| Compound | Symmetry | Case | expt. | Functional | Volume per atom [Å3/atom] |
|---|---|---|---|---|---|
| Si | C2/m | under 2 GPa | Si (Fd-3m) at ambient pressure: volume 20.02 Å³/atom (298 K, diffraction) | SCC-DFTB (tight binding) | 21 |
| Ca2N2S | C2/c | - | - | PET-MAD-S 1.6 (machine-learned potential) | 18 |